First-principles data

PdZn₈ (space group I4/mmm) by BEEF-vdW (remark: doubtful: it includes the strain energy of another functional's geometry) -> E_form -0.1 eV/atom
Zn₅HgSe₆ (space group P1) by LDA (remark: doubtful: it includes the strain energy of another functional's geometry) -> E_form -0.4 eV/atom
FeCo₄ (space group P6̄m2) by r2SCAN (remark: doubtful: it includes the strain energy of another functional's geometry) -> E_form 0.1 eV/atom
Mg₃Au₂Zn₂ (space group Cmmm) by LDA (remark: doubtful: it includes the strain energy of another functional's geometry) -> E_form -0.4 eV/atom
Mg2Ge2PAs3 (space group C2) by r2SCAN -> E_form -0.4 eV/atom
In4GaBAs6 (space group Pm) by LDA -> E_form -0.1 eV/atom
Ni₄Co₃In₃ (space group P2/m) by PBEsol -> E_form 0.2 eV/atom
Au₃CuIn (space group P2₁/c) by r2SCAN+SOC (remark: doubtful: it includes the strain energy of another functional's geometry) -> E_form -0.1 eV/atom
Zr₂VTe₆ (space group C2/m) by LDA (remark: doubtful: it includes the strain energy of another functional's geometry) -> E_form -0.7 eV/atom
Ni4CuAg2 (space group Cmcm) by r2SCAN -> E_form 0.2 eV/atom
In4AlP3Sb2 (space group I-4m2) by HSE06 -> E_form -0.3 eV/atom
Rb₂SSe₂ (space group Cmc2₁) by PBEsol+D3(BJ) (remark: doubtful: it includes the strain energy of another functional's geometry) -> E_form -0.8 eV/atom
InGa5Se5S (space group Cm) by rev-vdW-DF2 -> E_form -0.6 eV/atom
ordered Hf₀.₅Zr₀.₅SSe (space group P2₁/m), free-standing 2D crystal, number of layers: 1 by r2SCAN+D3(BJ) -> E_form -1.6 eV/atom
TiMo₂Si₂Ge₄ (space group C2) by r2SCAN -> E_form -0.2 eV/atom
SrNi2Ge (space group R-3m) by OFR2 (remark: doubtful: it includes the strain energy of another functional's geometry) -> E_form -0.4 eV/atom
CuPd₅AuSn (space group Amm2) by r2SCAN -> E_form -0.3 eV/atom
ordered Hf₂TiSi₁.₅Ge₀.₅ (space group Amm2) by LDA (remark: doubtful: it includes the strain energy of another functional's geometry) -> E_form -0.8 eV/atom
ordered Zr₀.₅Ti₀.₅TaSnTe₆ (space group P1) by MACE-MPA-0 (machine-learned potential) (remark: doubtful: it includes the strain energy of another functional's geometry) -> E_form -0.4 eV/atom
HfZr₂S₃Se₃ (space group Cm) by r2SCAN+D3(BJ) -> E_form -1.7 eV/atom
NaSrPb3B3N6 (space group R-3m) by WC (remark: doubtful: it includes the strain energy of another functional's geometry) -> E_form -0.4 eV/atom
Na₂MoCl₂F₄ (space group C2/m) by r2SCAN -> E_form -2.5 eV/atom
Ru₆NiCu₂Al₅ (space group P4mm) by rev-vdW-DF2 (remark: doubtful: it includes the strain energy of another functional's geometry) -> E_form -0.3 eV/atom
Cs₂CdGeS₂O₂ (space group C2) by rSCAN (remark: doubtful: it includes the strain energy of another functional's geometry) -> E_form -1.3 eV/atom
Cu₂Ga₆As₃PTe₄ (space group Fmm2) by HSE06 -> E_form -0.4 eV/atom
δ-NbNi₃ by LDA (remark: doubtful: it includes the strain energy of another functional's geometry) -> E_form -0.3 eV/atom [observed: formation enthalpy -130 kJ/mol (give or take 0.049, by calorimetry)]
U₂S₃OCl₄ (space group R3m) by r2SCAN+D3(BJ) -> E_form -1.6 eV/atom
ordered Mg₃PdAl₀.₅Ga₀.₅ (space group Pmm2) by PET-MAD-S 1.6 (machine-learned potential) -> E_form -0.4 eV/atom
Y₅TiN₆ (space group C2/m) by HSE06 (remark: doubtful: it includes the strain energy of another functional's geometry) -> E_form -1.7 eV/atom
Zr₄NS (space group I4₁md) by PBEsol -> E_form -1.2 eV/atom
ordered Sn₀.₅GeSi₃.₅C (space group Cm) by WC (remark: doubtful: it includes the strain energy of another functional's geometry) -> E_form 0.3 eV/atom
PdF₅ (space group C2/c) by rev-vdW-DF2 -> E_form -1.0 eV/atom